Calculated properties

revPBE+D3 gives B2 CsCl a volume of 37 Å³ per atom. In experiments on it, the volume is 35.04 Å³/atom (diffraction).

r2SCANh predicts that Fe2CoGa (F-43m, cubic) has a volume of 12 Å³ per atom. Measurements on Fe2CoGa (Fm-3m) find a volume of 11.99 Å³/atom (diffraction).

r²SCAN gives B32 LiIn an a-axis lattice constant of 6.831 Å. In experiments on LiIn (Fd-3m), a = 6.789 Å (NaTl type).

optB86b-vdW predicts that pyrochlore Y2Ti2O7 (remark: without LO-TO splitting) has a highest-frequency Γ mode without LO–TO splitting of 767 cm-1.